Computed values

wurtzite InSb / DFT-PBE / density: 5.377 g/cm³ / mean distance to the nearest neighbour: 2.871 Å / lattice constant a: 4.681 Å / lattice constant c: 7.699 Å / shortest distance from In to another atom: 2.871 Å [measured: InSb (F-43m): density = 5.78 g/cm³ (300 K); InSb (P63mc): a = 4.571, c = 7.522 Å (nanostructure, X-ray diffraction)]
AlTaC2 [P3m1] / DFT-PBEsol / density: 8.113 g/cm³ / mean distance to the nearest neighbour: 2.054 Å / lattice constant a: 3.520 Å / lattice constant c: 8.847 Å / mean distance from the Ta site to its first shell of neighbours: 2.097 Å
HfNbN2 [C2/m] / DFT (r2SCAN) / density: 11.06 g/cm³ / mean distance to the nearest neighbour: 2.191 Å / lattice constant a: 10.39 Å / lattice constant b: 3.151 Å / lattice constant c: 5.596 Å / β of the conventional cell: 101.2 °
GaAlPSb [P3m1] / DFT-PBE / density: 4.096 g/cm³ / mean distance to the nearest neighbour: 2.485 Å / lattice constant a: 4.139 Å / lattice constant c: 13.63 Å / mean distance from the P site to its 4 nearest neighbours: 2.466 Å